First-principles data

| Compound | Symmetry | System | Functional | Remark | Result | experiment |
|---|---|---|---|---|---|---|
| MgHgS₂ (magnesium mercury sulfide) | R3̄m, no. 166 | +1% biaxial strain in the (0001) plane | PET-OMAD-S+D3(BJ) (machine-learned potential) | - | E_strained − E_unstrained 1.090 meV/atom; mean in-plane stress σ∥ (positive = tensile) 0.741 GPa | - |
| Mn-Ga-Sn compound MnGaSn | I4mm, no. 107 | +1% biaxial strain in the (001) plane | HISS | - | net spin moment 0.00 μB/atom | - |
| Cr2RhAu5 | I4/mmm | - | rVV10 | - | density of states N(E) averaged over approximately EF ± 0.2 eV 0.685 states/eV per atom; spin polarization near EF 74.65 %; largest local spin magnetic moment μ_spin 3.577 μB | - |
| WV₃C₄ (tungsten vanadium carbide) | Amm2, no. 38 | - | PET-OMAD-S (machine-learned potential) | - | wavenumber of the lowest-lying optical phonon at the Brillouin zone centre (negative if imaginary) 97.02 cm^-1 | - |
| Mg-Zn-Sn compound MgZnSn | P6₃/mmc, no. 194 | - | r²SCAN | - | E_form 0.00 eV/atom | - |
| CdRuPdIn | F-43m | on the lattice of MgRuPdIn | r²SCAN | without LO-TO splitting | maximum zone-center phonon frequency (no LO-TO splitting) 201 cm^-1 | - |
| SrPdAuGe2 | F222 | - | HSE | - | density of states N(E) averaged over approximately EF ± 0.4 eV 0.359 states/eV per atom; maximum zone-centre phonon frequency ω_max of the modelled cell 206.1 cm^-1 | - |
| B2 NiMn | Pm-3m | +3% uniaxial strain along [111] | GGA-PBEsol | - | net spin moment 2.15 μB/atom | - |
| Mn-In-Ga compound Mn₂InGa₂ | Cmmm, no. 65 | - | GGA-PBEsol | not the ground state | speed of sound (longitudinal, polycrystalline) 4.043 km s⁻¹; isotropic aggregate VS 2.078 km s⁻¹; θD from elastic constants 279.6 K | - |
| Cd₃Zn₃S₂Se₄ | P3m1, no. 156 | +0.8% uniaxial strain along [1-100] | Stillinger-Weber (force field) | - | E_strained − E_unstrained 0.436 meV/atom; uniaxial stress (tension positive) 0.738 GPa | - |
| Zr2CuP | Amm2 | - | HSE | - | wavenumber of the lowest-lying optical phonon at the Brillouin zone centre (negative if imaginary) 153.2 cm^-1 | - |
| MgGa2 | R-3m | - | TM | - | cell volume per atom 20.6 Å3/atom | MgGa2 (P63/mmc): volume 19.01 Å³/atom (diffraction) |
| Sc2S2Se | Immm | -1% uniaxial strain along [001] | GGA-PBEsol | - | calculated band-gap energy 1.01 eV | - |
| PdSe₂ (palladium selenide) | Pbca, no. 61 | -2% uniaxial strain along [100] | rev-vdW-DF2 | - | cell volume per atom 20.5 Å3/atom | unstrained PdSe2 (Pbca): volume 21.20 Å³/atom (diffraction) |
| Cd₄ZnTe₅ (cadmium zinc telluride) | I4̄m2, no. 119 | - | r²SCAN | without LO-TO splitting | maximum zone-center phonon frequency (no LO-TO splitting) 175 cm^-1 | - |
| CuC₂N₂S₂ | P1̄, no. 2 | - | LDA+U | not the ground state | largest local spin magnetic moment μ_spin 0.482 μB | ordered moment 0.3 μB (for Cu, at 1.4 K, by neutron diffraction, on a powder) |